PBE run on HfV2Si2 [Pbcm] finished: theoretical lowest unoccupied minus highest occupied band energy on the Brillouin-zone sampling grid (can exceed the band gap, 0 if smaller than 0.1 eV) = 0.00 eV
PET-OMat-S (machine-learned potential) run on T2-V5B2Si, -0.8% biaxial strain parallel to (100) finished: volume per atom = 11 Å3/atom [measured: unstrained V5B2Si (I4/mcm): volume 11.38 Å³/atom (diffraction)]
MACE-MPA-0 (machine-learned potential) run on murdochite-type Ni6MnO8 [Fm-3m], -0.5% [110] uniaxial strain (remark: not the ground state) finished: strain energy per atom = 0.196 meV atom⁻¹, uniaxial normal stress (compression negative) = -1.207 GPa
PBE run on Hf5Nb3N8 [P2/m] finished: shortest bond length from N to its first coordination sphere = 2.184 angstrom, maximum distance from N to its first-shell neighbors = 2.360 angstrom
PBE run on Zn2TiSnO6 [R3] finished: effective mass of electrons = 0.38 mₑ
PBE run on TiNbN2 [P4/mmm], -1.6% [001] uniaxial strain finished: strain energy per atom = 4.910 meV atom⁻¹, uniaxial normal stress (compression negative) = -10.25 GPa
HSE06 run on AsNbO4 [Cmmm] finished: theoretical minimum direct energy gap = 1.337 eV
LDA run on zinc blende boron phosphide [F-43m], +2.25% biaxial strain parallel to (001) finished: mean electronic dielectric constant ε_∞ = 9.230 [measured: unstrained BP (zinc-blende, F-43m): electronic permittivity 8.2]